Q: What does PBE+D3(BJ) give for GaSBr [Pmmn]?
A: The bulk modulus is 27 GPa.

Task: estimate the PET-MAD-S 1.6 (machine-learned potential) result for WRu3O8 [P2/m].
Answer: bulk modulus 223 GPa

Task: estimate the PET-MAD-S 1.6 (machine-learned potential) result for Hf2TaNbN4 [P-6m2] (P-6m2 order with 20% unlike pairs).
Answer: bulk modulus 243 GPa

Task: estimate the DFT-PBEsol result for cubic PbTiO3 [Pm-3m].
Answer: bulk modulus 190 GPa
Experiment gives PbTiO3 (tetragonal perovskite, P4mm) a bulk modulus of 82.4 GPa (powder, 298 K, Birch-Murnaghan fit, K0' fixed at 4, diamond-anvil X-ray diffraction).

Task: estimate the PBE+D3(BJ) result for rhombohedral ScSbSe2Te [R3m, #160].
Answer: bulk modulus 41 GPa

Q: What does PET-OMat-S (machine-learned potential) give for trigonal Mn2PI [P3m1, #156] (remark: not the ground state; doubtful: it relaxed to a cell whose proportions differ from the given one's by over 8%)?
A: The bulk modulus is 18 GPa.

Task: estimate the DFT-PBEsol result for half-Heusler SnNiTh.
Answer: bulk modulus 110 GPa

Q: What does SevenNet-0 (machine-learned potential) give for trigonal Nb2HfCN2 [P3m1, #156]?
A: The bulk modulus is 312 GPa.

Task: estimate the PET-OMat-S (machine-learned potential) result for TaTiRu3Co3 [P4mm].
Answer: bulk modulus 222 GPa

Q: What does PET-OMAD-S (machine-learned potential) give for HfTi2VSi8 [Pm]?
A: The bulk modulus is 137 GPa.

Q: What does RPBE give for zinc-blende ZrC [F-43m]?
A: The bulk modulus is 149 GPa.
As measured, ZrC (Fm-3m) has a bulk modulus of 206 GPa (298 K).

Task: estimate the MEAM (force field) result for 4H-Si [P63/mmc].
Answer: bulk modulus 101 GPa
As measured, Si (Fd-3m) has a bulk modulus of 98.8 GPa (300 K).

Task: estimate the PET-MAD-S 1.6 (machine-learned potential) result for GeSi4C5 [P3m1] (on the lattice of SnSi4C5).
Answer: bulk modulus 158 GPa

Q: What does DFT-PBEsol give for KMnH3 [Pm-3m]?
A: The bulk modulus is 46 GPa.

Task: estimate the PET-OMat-S (machine-learned potential) result for FePt3B4 [Pm].
Answer: bulk modulus 242 GPa

Task: estimate the GFN1-xTB (tight binding) result for trigonal ZrS2 [P-3m1, #164] (at 3 GPa) (remark: doubtful: it relaxed to a cell whose proportions differ from the given one's by over 8%).
Answer: bulk modulus 59 GPa
In the lab, ZrS2 (P-3m1) shows a bulk modulus of 32.7 GPa (powder, synchrotron XRD without pressure medium).

Task: estimate the DFT-PBEsol result for AlN.
Answer: bulk modulus 201 GPa
When it is measured, the bulk modulus is 201 GPa (ceramic, hot pressed, 1% porosity).

Q: What does rigid-ion Morse (force field) give for tetragonal ordered MgZr0.5Ti0.5O3 [P4/mmm, #123]?
A: The bulk modulus is 176 GPa.

Task: estimate the MACE-MPA-0 (machine-learned potential) result for YTiZr2 [P3m1].
Answer: bulk modulus 69 GPa

Task: estimate the rVV10 result for monoclinic PtHfSe4 [P2/m, #10].
Answer: bulk modulus 38 GPa

Q: What does DFT (LDA) give for tetragonal ordered Ba0.5Ca0.5HfO3 [P4/mmm, #123]?
A: The bulk modulus is 187 GPa.

Q: What does MACE-MPA-0 (machine-learned potential) give for pyrochlore Zr2Lu2O7?
A: The bulk modulus is 166 GPa.

Task: estimate the DFT-PBEsol result for rocksalt PbTe.
Answer: bulk modulus 45 GPa
In the lab, it shows a bulk modulus of 41.1 GPa (NaCl type, single crystal, 298 K, ultrasonic).

Task: estimate the SevenNet-0 (machine-learned potential) result for rhombohedral ordered In0.5GaAl0.5O3 [R3, #146].
Answer: bulk modulus 185 GPa